Simulation summary

formula	symmetry	system	lab value	theory	result
NbNiSi	Imma	-	-	rev-vdW-DF2	formation enthalpy -0.65 eV/atom
potassium acid fluoride (KHF2)	R-3m	-	KHF2 (I4/mcm): formation enthalpy = -219.98 kcal/mol (298 K)	RPA@r2SCAN	formation enthalpy -2.36 eV/atom
Rb2MgO2	Ibam	-	-	BEEF-vdW	θ_D from elastic constants 212.3 K
ZrGeO4	I41/amd	-	-	rigid-ion Morse (force field)	G_H 73.31 GPa; E_Hill 199.1 GPa; single-crystal elastic constant C11 426.7 GPa; single-crystal elastic constant C12 164.9 GPa; single-crystal elastic constant C13 132.4 GPa; single-crystal elastic constant C33 394.0 GPa
Pb5Ge4Si3	P3m1	-	-	PET-OMat-S (machine-learned potential)	G_H 9.75 GPa; E_Hill 27.12 GPa; single-crystal elastic constant C11 54.27 GPa; single-crystal elastic constant C12 25.41 GPa; single-crystal elastic constant C13 38.43 GPa; single-crystal elastic constant C33 71.85 GPa
monoclinic wolframite scandium orthoniobate	-	(001) biaxial strain, ε = +1%	unstrained ScNbO4 (monoclinic wolframite-type, P2/c): band gap = 4.8 eV (powder, UV-vis diffuse reflectance)	r2SCAN-L	calculated bandgap 3.57 eV
copper germanium sulphide (Cu2GeS3)	Imm2	-1.2% strain applied along the [001] axis	-	optB88-vdW	D(E) averaged from about 0.2 eV below to about 0.2 eV above E_F 0.092 states/eV per atom
ferroelectric lithium metaniobate	R3c	-	volume = 10.63 Å³/atom (293 K, diffraction)	hybrid DFT (HSE06)	cell volume per atom 10.5 Å³ per atom